Calculated properties

formula, space group, system, measured, functional, remark, result
HfSnS4, #12, -, -, TM, -, theoretical minimum direct band gap 0.858 eV
Fe5Al2Si, #69, -, -, HSE06, -, mean density of states in a window of roughly ±0.4 eV centred on EF 0.227 states/eV per atom; maximum atom-resolved spin moment 3.155 μB
chalcopyrite copper aluminium diselenide, -, -, volume = 21.54 Å³/atom (diffraction), MS-B86bl, -, volume 21.9 Å3/atom
Ti6ZnSn, #123, biaxially strained by +1.5% in the (001) plane, -, PET-MAD-S 1.6 (machine-learned potential), -, volume 17.2 Å3/atom
Ti2Zr2O, #123, biaxially strained by +1.6% in the (110) plane, -, LAK, -, volume 17.8 Å3/atom
K3NiO2, P42/mnm, -3% biaxial strain in the (110) plane, -, MGGAC, -, magnetic moment 0.17 Bohr magnetons per atom
H2Ca2O3, #164, -0.8% strain applied along the [11-20] axis, -, HSE06, -, electron effective mass m* 0.50 m_0
LuMn2Sn2, #139, -, -, PBEsol, not the ground state, volume 19.3 Å3/atom
Mg2In3MnS8, #166, 0.5 GPa, -, PBEsol, -, volume 21.2 Å3/atom
Ni2PdCuSn4, #164, -, -, r²SCAN, -, volume 18.1 Å3/atom
Sm-type metallic lithium, -, -, "Li (bcc, Im-3m): bulk modulus = 11.6 GPa (298 K)", LDA, -, bulk modulus 16 GPa
TaW6Al, #123, -, -, LDA, -, mean density of states in a window of roughly ±0.2 eV centred on EF 0.755 states/eV per atom
O'3-sodium nickelate, #12, biaxially strained by -0.75% in the (001) plane, unstrained NaNiO2 (C2/m): volume = 9.98 Å³/atom (diffraction), MACE-MPA-0 (machine-learned potential), -, volume 10.2 Å3/atom
MnSn2TaO8, Immm, -, -, r²SCAN, -, ρ_calc 7.119 g/cc; mean nearest-neighbour (NN) spacing 1.984 Å; unit cell dimension a 6.603 Å; length of lattice vector b 6.866 Å; cell length c 12.37 Å
Ca2CrTaO6, #12, -, -, PBEsol+DMFT, -, maximum dynamically screened moment of a d shell in the paramagnetic state 2.897 μB; largest instantaneous d-shell magnetic moment 3.043 μB
ScGe3S6H3, #160, -, -, MACE-MPA-0 (machine-learned potential), -, wavenumber of the lowest-lying optical phonon at the Brillouin zone centre (negative if imaginary) -206.9 cm-1
Pb2Mg2SSe3, #99, 4.5 GPa, -, HSE06, -, unit cell dimension a 4.045 Å; cell length c 11.22 Å; ρ_calc 6.622 g/cc; mean nearest-neighbour (NN) spacing 2.641 Å; shortest S nearest-neighbour distance 2.508 Å; d_max from S to its first coordination shell 2.508 Å
C6H18SSi2, #15, -, -, rVV10, -, theoretical band gap Eg 4.39 eV
HoMn2, #227, -, -, LDA (VWN), -, theoretical band gap Eg 0.00 eV
Sc5FePd4, P4/mmm, -, -, PBEsol, -, volume 16.8 Å3/atom
Zn2Hg2SSe3, #160, -, -, mBJ, -, electron effective mass m* 0.13 m_0
SrMnWO6, #149, -, -, PBEsol, -, stiffness matrix element C33 116.5 GPa; stiffness matrix element C44 40.01 GPa; maximum atom-resolved spin moment 2.517 μB; Poisson's ratio (Hill) 0.308; polycrystalline longitudinal sound velocity 5.352 km s⁻¹; shear sound speed (polycrystalline) 2.817 km s⁻¹
LaCoGeN, #129, -, -, vdW-DF3-opt2, -, volume 15.7 Å3/atom
Ca2NiN2, #12, -0.5% strain applied along the [010] axis, -, optB88-vdW, -, mean density of states in a window of roughly ±0.2 eV centred on EF 0.385 states/eV per atom
Fe2NiRhGe8, #71, -, -, r²SCAN, -, magnetic moment 0.14 Bohr magnetons per atom
L12 FePd3, Pm-3m, at 2.5 GPa, "FePd3 (Pm-3m) at ambient pressure: band gap = 0 eV (a metal, no gap)", HSEsol, -, theoretical band gap Eg 0.00 eV
BaYSe2F, #123, -, -, PET-MAD-S 1.6+D3(BJ) (machine-learned potential), -, stiffness matrix element C44 18.95 GPa; Poisson's ratio (Hill) 0.263; polycrystalline longitudinal sound velocity 4.562 km s⁻¹; shear sound speed (polycrystalline) 2.588 km s⁻¹; ΘD (elastic) 285.6 K
SrCu2O2, #141, +1.5% strain applied along the [110] axis, -, PBEsol, -, electron effective mass m* 0.32 m_0
CsGa5S8, #12, -, -, MACE-MPA-0 (machine-learned potential), doubtful: it relaxed to a cell whose proportions differ from the given one's by over 8%, G_Hill 10.15 GPa; Young's modulus E in the Hill approximation 24.64 GPa; Poisson's ratio (Hill) 0.214; polycrystalline longitudinal sound velocity 2.883 km s⁻¹; shear sound speed (polycrystalline) 1.739 km s⁻¹; ΘD (elastic) 193.0 K
CO2 (carbon dioxide), #136, 2 GPa, -, PBE0, -, theoretical band gap Eg 9.96 eV
Au2InBi2, P63/mmc, at 4 GPa, -, BLYP, -, mean density of states in a window of roughly ±0.2 eV centred on EF 0.350 states/eV per atom
Pt2Zn4InSi, #187, with the lattice vectors of Pt2Zn4AlSi, -, r²SCAN, -, mean nearest-neighbour (NN) spacing 2.512 Å; mean distance between the indium site and the 3 closest atoms 2.417 Å